DFT results

Task: estimate the r²SCAN result for AgFeAlF$_6$ in P4$_2$nm, #102.
Answer: largest spin moment on one atom 3.720 μB

Task: estimate the r²SCAN result for Li$_4$CrVO$_6$ in C2/c, #15.
Answer: largest spin moment on one atom 2.770 μB

Task: estimate the r²SCAN result for KFeSe$_2$ in C2/c, #15 (+2% biaxial strain in the (001) plane, other dimensions held).
Answer: largest spin moment on one atom 3.357 μB, energy relative to the unstrained cell 2.632 meV/atom and mean in-plane stress, positive in tension 0.689 GPa
In the lab, unstrained KFeSe2 (C2/c) shows an ordered moment of 3 μB (powder, for Fe, neutron diffraction).

Q: What does GGA-PBEsol give for LaCeO$_3$ in P3m1, #156 (+2.4% biaxial strain in the (0001) plane)?
A: The largest spin moment on one atom is 0.848 μB, the energy relative to the unstrained cell is 11.43 meV/atom and the mean in-plane stress, positive in tension is 5.010 GPa.

Task: estimate the r²SCAN result for NiCO3 in R-3c (spins alternating (10-10) planes).
Answer: largest spin moment on one atom 1.690 μB and energy relative to the ferromagnetic start -5.89 meV per Ni atom
As measured, NiCO3 (R-3c) has an ordered moment of 1.9 μB (for Ni, at 4.5 K, by neutron diffraction, on a powder).

Q: What does GGA-PBE give for TaZr2TiO8 in C2/m?
A: The largest spin moment on one atom is 0.627 μB.

Task: estimate the PBE+U result for SrVFeO$_4$ in Cm, #8.
Answer: largest spin moment on one atom 4.130 μB

Task: estimate the GGA-PBE result for Be$_{15}$V$_6$Cu$_8$ in Fm$\bar{3}$m, #225.
Answer: largest spin moment on one atom 0.000 μB